Within r²SCAN+U, Ca5Cu6O12 in P2/c is found to have a volume per atom of 12.2 Å³/atom. In experiments on it, the volume is 12.23 Å³/atom (diffraction).

the LaVGe3 (30-31) surface in P63/mmc was studied in DFT-PBEsol, where its γ_surf equals 1.35 J/m^2.

Within derived from the RPA on the volume (on r²SCAN's orbitals), RbCu2I3 in Cmcm is found to have a mass density ρ within the random phase approximation (RPA) of 4.949 g/cm3.

the Mn5Co6Ge (11-20) surface in P-3m1 was studied in DFT-r2SCAN, where its γ_surf equals 2.32 J/m^2.

The (110) surface of Mg4TeSe2S in I-42m was studied in DFT-r2SCAN, where its γ_surf equals 0.52 J/m^2.

Within DFT-r2SCAN, TaNb2C2 in R-3m is found to have a volume per atom of 12.9 Å³/atom.

Within DFT-r2SCAN, the Ti3Zn3C (100) surface in Fd-3m is found to have a γ_surf of 2.27 J/m^2.

Within DFT-HSE06, CdSiP2 in I-42d is found to have a calculated VBM–CBM gap of 2.01 eV. Measurements on it find a band gap of 2.2 eV.

ZnAl2GeN4 in I-42m was studied in DD-RSH-CAM with spin-orbit coupling, where its offset of the lowest direct gap above the band gap calculated with DD-RSH-CAM equals 0.00 eV.

CuZn2AlSe4 in Pmn21 was studied in DFT-r2SCAN, where its shear elastic modulus equals 30 GPa and its Young's modulus equals 79 GPa.

MgBeTe2 in I-42d was studied in G₀W₀@r²SCAN, where its calculated smallest vertical QP gap minus fundamental QP gap (G₀W₀ without e–h interaction) equals 0.00 eV.

BaCr2O4 in Pmmn was studied in DFT-HSE06, where its calculated min. direct gap equals 4.11 eV, its ρ_calc equals 5.42 g/cm3 and its E_compound − E_competing phases equals -82 meV atom⁻¹. Experimentally, BaCr2O4 (orthorhombic) has a density of 4.9 g/cm³.

Mg5SeS4 in I4/mmm was studied in diffusion Monte Carlo on cohesion (with LDA's fixed nodes), where its diffusion Monte Carlo cohesive energy equals 3.86 eV atom⁻¹.

MnRh4 in I4/m was studied in DFT-r2SCAN, where its enthalpy of formation equals -0.17 eV atom⁻¹.

Within r²SCAN+rVV10, Cs2HgSiTe4 in I-42m is found to have a shear elastic modulus of 9 GPa and a Young's modulus of 24 GPa.

Within DFT-r2SCAN, Ba3Sb2O in Pbam is found to have a volume per atom of 34.2 Å³/atom. As measured, it has a volume of 33.35 Å³/atom (293 K, diffraction).